ordered PbTe0.25Se0.75 (#221); HSE; calculated largest energy gap near the Fermi level: 0.550 eV; calculated E_LUMO − E_HOMO: 0.550 eV
TiSiC2 (#160), neutral interstitial C (C_{i}), 28-atom simulation cell; HSE03; calculated largest energy gap near the Fermi level: 0.924 eV; calculated E_LUMO − E_HOMO: 0.924 eV
CdZnSnGeO6 (R3), Al substituting for Sn, 1 in 4; GGA-PBE; calculated largest energy gap near the Fermi level: 1.597 eV; calculated E_LUMO − E_HOMO: 0.000 eV
HfGe2SiO8 (#3); HSE03; calculated largest energy gap near the Fermi level: 4.215 eV; calculated E_LUMO − E_HOMO: 4.215 eV
Al3P2As (#1); r2SCANh; calculated largest energy gap near the Fermi level: 2.267 eV; calculated E_LUMO − E_HOMO: 2.267 eV
corundum-type In2O3 (R-3c), Cd substituting for In, 1 in 12; GGA-PBEsol (remark: doubtful); calculated largest energy gap near the Fermi level: 0.807 eV; vs measured: undoped In2O3 (corundum (α), R-3c): optical gap 3.7 eV
silicon carbide (#119), Ga atom occupying a Si lattice site (GaSi), -1.2% biaxial strain in the (001) plane, 1/16 doping; HSE; calculated largest energy gap near the Fermi level: 1.948 eV; calculated E_LUMO − E_HOMO: 0.000 eV; vs measured: undoped SiC (4H, P63mc): band gap 3.2 eV (298 K)
lanthanum yttrium oxide (#156), neutral Y-on-La antisite (YLa), 30-atom simulation cell; HSE06@PBE; calculated largest energy gap near the Fermi level: 5.772 eV; calculated E_LUMO − E_HOMO: 5.772 eV
NaSb3F10 (P63); GGA-PBE; calculated largest energy gap near the Fermi level: 5.023 eV; calculated E_LUMO − E_HOMO: 5.023 eV; vs measured: band gap 5.0 eV
YBi2O4Cl (#123); GGA-PBE; calculated largest energy gap near the Fermi level: 1.313 eV; calculated E_LUMO − E_HOMO: 1.313 eV; vs measured: band gap 2.5 eV (powder, diffuse reflectance)
ZnGeCl6, neutral vacancy on the Zn sublattice (VZn) in a sheet, 32-atom simulation cell; HSE03; calculated largest energy gap near the Fermi level: 3.058 eV; calculated E_LUMO − E_HOMO: 0.235 eV; total spin moment m_s of the cell: 2 Bohr magnetons; maximum site-projected spin moment: 0.222 Bohr magnetons
indium disilicate (#12), Bi atom occupying a Si lattice site (BiSi), 1 of 6 replaced; GGA-PBEsol; calculated largest energy gap near the Fermi level: 1.351 eV; calculated E_LUMO − E_HOMO: 0.237 eV